Computed values

formula, space group, system, functional, remark, computed VBM–CBM gap [eV], lab value
tetragonal TiMo7, P4/mmm, -1% biaxial strain parallel to (001), HISS, -, 0.00, -
monoclinic ordered Mg0.25Hg0.75Se0.25Te0.75, Cm, -, HSE06, -, 0.36, -
tetragonal Ba2YO3F, P4/nmm, -, HSE06, -, 4.94, -
rhombohedral CdO, R3m, uniaxially strained by +1% along [0001], PBEsol, -, 0.00, "unstrained CdO (Fm-3m): optical gap 2.1 eV (mostly optical gaps, may exceed electronic gap)"
tetragonal Ga4GeO4, I-4, -, HSE06, -, 1.73, -
monoclinic CaBi2SO3, Cm, -, HSE06, -, 2.76, -
Ca6ZrSe8, Fm-3m, -, DSH, -, 3.23, -
tetragonal TiCo2Ni, P4/mmm, -, HSE06, doubtful, 0.00, -
SnTaF6, Fm-3m, on the lattice of FeTaF6, vdW-DF-cx, -, 0.00, -
tetragonal BaMgAsF, P4/nmm, -, PBEsol, -, 1.49, -
cubic MgMo2O4, Fd-3m, pressure: 6 GPa, r²SCAN, -, 0.00, -
rhombohedral RbIO3, R3m, constrained to the CsIO3 lattice, r²SCAN, -, 3.65, unstrained RbIO3 (R3m): band gap 4.0 eV (powder)
rhombohedral RbIrS2, R-3m, constrained to the CsIrS2 lattice, CAM-B3LYP, -, 5.18, -
tetragonal Sr2CoPdN, P4/mmm, -, SG4, -, 0.00, -
tetragonal NbGeAs, P4/nmm, -, MS0, -, 0.00, -
Ta2WVC4, Pmm2, -, r²SCAN, -, 0.00, -